DFT results

crystal  space group  system  functional  remark  result  experimental value
CeCuHf₂N₄  Cmcm  +2.4% biaxial strain in the (001) plane  HISS  -  highest spin moment of any atom 0.930 Bohr magnetons  -
FeAu₃C₆N₆  P-31m  -  r2SCAN meta-GGA  -  net spin moment 0.0 Bohr magnetons per atom  -
ordered ZrNbTa₂Si₀.₅Ge₁.₅  I4mm  -  r2SCAN meta-GGA  -  volume 18 Å³ per atom  -
PbAl2ZrO6  R32  -  DFT (PBEsol)  without LO-TO splitting  highest optical phonon frequency at Γ 754 1/cm  -
Co₂Pt  Cmcm  -2.4% uniaxial strain along [100]  MEAM (force field)  -  strain-induced change in total energy 4.719 meV per atom; σ (uniaxial, tension positive) -5.081 GPa  -
CuFeBr₂I₂  P1  +2% biaxial strain in the (010) plane, other dimensions held  r2SCAN+rVV10  -  calculated band gap 0.8 eV  -
ordered Ge₀.₅Si₀.₅O₂  Cc  -  r2SCAN meta-GGA  -  ρ_calc 2.476 g/cm³; average nearest-neighbour interatomic distance 1.655 Å; a-axis lattice constant 9.822 Å; b-axis lattice constant 10.41 Å; c 9.750 Å; interaxial angle β in the conventional cell 117.6 deg  -
Mn2Fe3Al  P4/mmm  on the lattice of Ti2Fe3Al  DFT (PBEsol)  -  average DOS within approximately ±0.2 eV of the Fermi level 1.008 states/eV per atom; electron spin polarization in an energy window around EF 64.06 %; highest spin moment of any atom 2.087 Bohr magnetons  -
Ru2MoNiAl4  P4mm  -  PET-OMat-S (machine-learned potential)  -  lowest q = 0 optical phonon frequency ν_opt (minus sign if imaginary) 98.69 1/cm  -
K₂LiCrH₆  P-3m1  -  WC  -  E_f -0.2 eV/atom  -
CoNi₅  Cmmm  -  SevenNet-l3i5 (machine-learned potential)  -  volume 11 Å³ per atom  -
ordered Sn₀.₂Ge₀.₈Te  Cm  -1% uniaxial strain along [100]  DFT (PBEsol)  -  calculated lowest direct band-gap energy E_dir 0.292 eV  -
ordered Mg₀.₂₅Cd₀.₂₅Hg₀.₅Se  P3m1  P3m1 order with 10% unlike pairs  HSE06 hybrid DFT  -  energy relative to the P3m1 ordering with 20% unlike pairs -0.631 meV per atom  -
C8H4N2S2  P21/c  -  r2SCAN+D3(BJ)  -  lowest q = 0 optical phonon frequency ν_opt (minus sign if imaginary) 35.73 1/cm  -
C₂₂H₁₂Te₄  P-1  -  HSE06+D3(BJ)  doubtful: the cell isn't fully relaxed  volume 12 Å³ per atom  -
K₂NaLaF₆  I4/m  -  r2SCAN meta-GGA  doubtful  direction-averaged hole mass mh (harmonic mean) 3.878 mₑ  -
ordered W₀.₂₅Mo₀.₇₅  P2/m  +0.75% uniaxial strain along [001]  r2SCAN meta-GGA  -  distance from Mo to its farthest first-shell neighbor 2.758 Å; average transverse strain -0.215 %  -
RbKHfCl₆  I-4  -  DFT (PBEsol)  -  Voigt–Reuss–Hill shear modulus 4.37 GPa; isotropic Young's modulus in the Voigt–Reuss–Hill (VRH) scheme 11.56 GPa; elastic stiffness c11 19.64 GPa; elastic stiffness c12 5.40 GPa; elastic stiffness c13 7.84 GPa  -
Y₃PdCd₂  P4/mmm  -  PET-OMat-S (machine-learned potential)  -  Voigt–Reuss–Hill shear modulus 24.98 GPa; isotropic Young's modulus in the Voigt–Reuss–Hill (VRH) scheme 66.40 GPa; elastic stiffness c11 91.30 GPa; elastic stiffness c12 52.06 GPa; elastic stiffness c13 53.92 GPa; elastic stiffness c33 81.25 GPa  -
kyanite (Al₂SiO₅)  P-1  -0.8% uniaxial strain along [100]  rigid-ion Morse (force field)  -  volume 9 Å³ per atom  unstrained Al2SiO5 (P-1): volume = 9.17 Å³/atom (298 K, diffraction)
Ca₃SiO  Imma  -  MS-B86bl  -  calculated lowest direct band-gap energy E_dir 0.511 eV  band gap = 0.87 eV (powder, diffuse reflectance)
V₃GaN  Cmcm  -  PBEsol+DMFT  -  largest local d moment surviving at long times in the paramagnet 0.248 Bohr magnetons; maximum instantaneous local moment of a d shell 1.867 Bohr magnetons; quasiparticle mass renormalization 1.367  -
PbClI  P4/nmm  -  rev-vdW-DF2  -  volume 31 Å³ per atom  -
post-perovskite magnesium metagermanate  Cmcm  -  HSE06 hybrid DFT  -  volume 9 Å³ per atom  MgGeO3 (C2/c): volume = 10.88 Å³/atom (293 K, diffraction)